Calculated properties

potassium dihydrogen arsenate (KH2AsO4) [I-42d] by HSE06 => calculated energy band gap 6.33 eV
Tl2Ag2TeS [Pm] by r2SCAN+rVV10 => calculated energy band gap 0.51 eV
CsLaCu2S4 [Pc] by HSE06 => calculated energy band gap 2.14 eV
K2CeAg2S4 [C2/m] by HSE06 => calculated energy band gap 1.39 eV
Li4Ca3Si2N6 [P-1] by DD-RSH-CAM => calculated energy band gap 4.86 eV
CsLi4F5 [P-42m] by PBE => calculated energy band gap 6.24 eV
Ba3AlS4I [Ima2] by HSE06 => calculated energy band gap 3.32 eV
potassium tetrafluoroferrate(III) (KFeF4) [Cmcm] by HSE06 => calculated energy band gap 4.95 eV
antiperovskite Sc3AlC by r²SCAN => calculated energy band gap 0.00 eV
Cs2Cu3ZrF12 [R-3m] by HSE06 => calculated energy band gap 4.73 eV
rucklidgeite (PbBi2Te4) by HSE06 with spin-orbit coupling => calculated energy band gap 0.07 eV; vs experiment: band gap = 0.23 eV (an indirect gap, at 17 K, by angle-resolved photoemission, on a single crystal)
AgF2 [I4/mcm] by HSE06 => calculated energy band gap 1.95 eV; vs experiment: AgF2 (alpha-AgF2, Pbca): band gap = 2.2 eV (ceramic, spectroscopic ellipsometry)